Crystal & Symmetry & System & Theory & Volume [Å³/atom] & measured \\
\hline
monoclinic ordered W0.5Mo0.5 & #11 & - & PET-OMAD-S (machine-learned potential) & 15.5 & - \\
hcp Ag & P63/mmc & +1% uniaxial strain along [1-100] & DFT-PBEsol & 16.8 & unstrained Ag (P63/mmc): volume = 17.81 Å³/atom (diffraction) \\
L12 Pt3In & #221 & -0.5% biaxial strain parallel to (001) & DFT-r2SCAN & 16.1 & unstrained Pt3In (Pm-3m): volume = 15.86 Å³/atom (diffraction) \\
ilmenite-type LiNbO3 & - & - & DFT-PBE & 11.5 & volume = 11.26 Å³/atom (diffraction) \\
tetragonal Ga1 Ti1 Y1 & #129 & - & DFT-PBEsol & 20.9 & - \\
TaWTiRu & F-43m & - & DFT-PBEsol & 15.3 & - \\
β-SiC & - & under 15 GPa & AM05 & 9.7 & SiC (F-43m) at ambient pressure: volume = 10.35 Å³/atom (diffraction) \\
In2SbN & P-4m2 & - & PET-OMAD-S (machine-learned potential) & 23.6 & - \\
orthorhombic ordered Si0.5Ge0.5 & #51 & -1.5% biaxial strain parallel to (001) & PET-OMat-S (machine-learned potential) & 21.5 & - \\
RuS2 & P42/mnm & - & DFT-r2SCAN & 17.3 & RuS2 (Pa-3): volume = 14.72 Å³/atom (diffraction) \\
trigonal Be1 Se1 Te1 Zn1 & #156 & - & PET-MAD-S 1.6 (machine-learned potential) & 22.7 & - \\
zincblende ZnSe & - & - & DFT-PBE & 23.5 & volume = 22.76 Å³/atom (diffraction) \\
fluorite-type AuGa2 & - & - & DFT-PBE & 19.8 & volume = 18.57 Å³/atom (diffraction) \\
antiperovskite Sc3SnC & - & - & DFT-PBEsol & 18.0 & - \\
spinel Mg2GeO4 & - & +0.75% biaxial strain parallel to (001) & DFT-PBEsol & 10.2 & unstrained Mg2GeO4 (Fd-3m): volume = 10.01 Å³/atom (diffraction) \\
tetragonal B2 C1 Lu1 Ni2 & #139 & - & DFT-PBE & 10.6 & - \\
ScPd & Pm-3m & - & DFT-PBEsol & 17.5 & volume = 17.69 Å³/atom (diffraction) \\
tetragonal ordered ZnS0.5Te0.5 & #115 & +2.4% biaxial strain parallel to (001) & DFT-PBEsol & 23.8 & - \\
tetragonal B1 Ga1 P2 & #115 & - & DFT-PBEsol & 15.5 & - \\
rhombohedral C1 N1 Na1 O1 & #160 & - & AM05 & 14.8 & volume = 13.93 Å³/atom (diffraction) \\
CsCl-type CsBr & #221 & - & DFT-PBE & 42.1 & - \\
cubic Ga3 Ta1 & #221 & - & rSCAN & 15.8 & Ga3 Ta1 (I4/mmm): volume = 16.05 Å³/atom (diffraction) \\
zinc-blende GaAs & F-43m & - & DFT-PBE & 23.7 & volume = 22.59 Å³/atom (diffraction) \\
tetragonal Ga3 Nb1 & #139 & +0.75% biaxial strain parallel to (001) & DFT-PBE & 16.4 & unstrained Ga3 Nb1 (I4/mmm): volume = 15.65 Å³/atom (293 K, diffraction) \\